Computed values

When cubic BaTiO3 [Pm-3m] (+1% uniaxial strain along [110]) is calculated with GGA-PBEsol, the CBM effective mass is 0.58 m_e. As measured, unstrained BaTiO3 (P4mm) has an electron mass of 6.5 m_e.
We ran GGA-PBEsol on SrCaGa2H2F8 [I4/mmm] (-1% biaxial strain in the (100) plane) (remark: doubtful) and found that its CBM effective mass is 0.92 m_e.
We ran GGA-PBEsol on ferroelectric orthorhombic ZrO2 (-2% (001) biaxial strain) and found that its CBM effective mass is 1.12 m_e.
When Al4PAs3 [Amm2] is calculated with LDA+SOC, the CBM effective mass is 0.30 m_e.
When elpasolite Rb2KFeF6 is calculated with GGA-PBEsol (remark: doubtful), the CBM effective mass is 8.71 m_e.
When 3R-CuAlO2 is calculated with GGA-PBE, the CBM effective mass is 0.68 m_e.
When trigonal InGa3Te2Se2 [P3m1, no. 156] (-1% (0001) biaxial strain) is calculated with PBE+D3(BJ), the CBM effective mass is 0.09 m_e.
We ran GGA-PBEsol on AgNa7O4 [R-3m] and found that its CBM effective mass is 0.46 m_e.
We ran DFT-LDA on rhombohedral GeSi2N4 [R3m, no. 160] (at 8 GPa) and found that its CBM effective mass is 0.37 m_e.
When triclinic Zn4Sn2SiGeN8 [P1, no. 1] is calculated with PW91, the CBM effective mass is 0.15 m_e.
When 3R-MoSe2 (-1.5% (0001) biaxial strain) is calculated with rev-vdW-DF2, the CBM effective mass is 0.56 m_e. When MoSe2 (1H monolayer, P63/mmc) is measured, the electron mass is 0.8 m_e (monolayer, temperature dependence of Shubnikov-de Haas oscillation amplitude).
We ran GGA-PBE on rhombohedral Al2PAs [R3m, no. 160] (+1.5% [0001] uniaxial strain) and found that its CBM effective mass is 0.33 m_e.